compound	space group	system	functional	remark	result	measured
CoNPdSr2	#123	K_Sr center, substitution level 1/12	HSE06 hybrid DFT	-	average DOS within approximately ±0.4 eV of the Fermi level 0.295 states/eV per atom	-
AuBa2P	#225	(110) face, 8.3 Å slab	DFT-LDA	-	electron affinity (EA) 3.06 eV	-
NiPd8Pt3	#1	-	EAM (force field)	-	K_0 208 GPa	-
rhombohedral LaAlO3	R-3c	Rh substituting for Al, 1 in 8	DFT (PBEsol)	-	calculated largest E_g near the Fermi energy 2.627 eV; calculated energy gap between occupied and unoccupied states 2.627 eV	undoped LaAlO3 (R-3c): band gap 5.6 eV (single crystal, optical measurement)
KO4Re	#15	Sr_K center, substitution level 1/4	PET-OMat-S (machine-learned potential)	-	substitution energy -1.47 eV	-
Au2Mg2Y	#139	(100) face, 6.1 Å slab	HSE06 hybrid DFT	-	calculated band gap E_g 0.00 eV	-
Zn2NBr	Pna21	(100) surface, 12.4 Å film	DFT (PBEsol)	-	mean nearest-neighbour (NN) spacing 2.015 Å; film thickness t from the outermost nuclear positions 10.84 Å; minimum nearest-neighbour distance 1.810 Å	-
Ag3LaPt2	#191	Ag_Pt^0 center, 36-atom simulation cell	vdW-DF-C09	-	average DOS within approximately ±0.4 eV of the Fermi level 0.372 states/eV per atom	-
lautite (AsCuS)	#62	Fe_Cu center, substitution level 1/8	WC	doubtful: it includes the strain energy of another functional's geometry	substitution energy 0.43 eV	-
AgCuHfIn	#216	(110) face, 13.8 Å slab	r2SCAN meta-GGA	doubtful: the cells may differ in a second way, such as a distortion that only some of them made, so their differences needn't come from the stated change	vacuum work function 4.28 eV	-
LaN3TaZr	#11	La_Zr^0 center, 24-atom simulation cell	HSE06 hybrid DFT	-	average DOS within approximately ±0.4 eV of the Fermi level 0.240 states/eV per atom	-
CFe3	#167	-	DFT (PBEsol)	-	unit cell dimension a 4.559 Å; cell length c 12.81 Å	-
CdSe	R3m	neutral Li interstitial, 24-atom cell, Se-rich	DFT-LDA	doubtful: it includes the strain energy of another functional's geometry	defect formation energy -0.51 eV	-
Hf2CoAu	P21/m	(010) surface, 8.3 Å film	DFT-LDA	doubtful: it includes the strain energy of another functional's geometry	surface energy per unit area 2.19 J m-2	-
MoN3Zr2	#12	(100) face, 11.4 Å slab	HSE06 hybrid DFT	-	vacuum work function 3.63 eV	-
LaPt2PdSi2	P-3m1	(10-10) surface, 10.9 Å film	r2SCAN meta-GGA	-	surface energy per unit area 1.67 J m-2	-